HSE06 gives trigonal Cd2IP in P3m1, trigonal (biaxial ε_∥ = -1.6%, (0001) plane) a calculated band gap E_g of 0.67 eV.

PBE0@PBE gives Pb2SbNbO6 in Amm2 (+2% biaxial strain in the (010) plane) a calculated band gap E_g of 3.56 eV.

HSE06 predicts that a two-dimensional crystal of GaS has a calculated band gap E_g of 3.30 eV.

HSE06 gives AlN a calculated band gap E_g of 5.69 eV. In the lab, it shows a band gap of 6.2 eV (wurtzite, 300 K, direct).

revPBE+D3(BJ) predicts that monoclinic ordered Ga1.5Al0.5O3 in Cm, monoclinic (biaxial ε_∥ = -0.8%, (100) plane) has a calculated band gap E_g of 2.62 eV. In the lab, Ga1.5Al0.5O3 (alloy, monoclinic beta, C2/m) shows a band gap of 5.15 eV (film, XPS energy loss onset).

LDA gives wurtzite AlP in P63mc a calculated band gap E_g of 1.79 eV. When AlP (F-43m) is measured, the band gap is 2.5 eV (4 K, excitonic edge of the indirect gap).

PBEsol gives orthorhombic ordered AlP0.75Sb0.25 in Amm2, orthorhombic a calculated band gap E_g of 0.31 eV.

mBJ predicts that monoclinic ordered ScTa0.5Nb0.5O4 in P2, monoclinic (+4.5% shear deformation between [010] and [100]) has a calculated band gap E_g of 4.47 eV.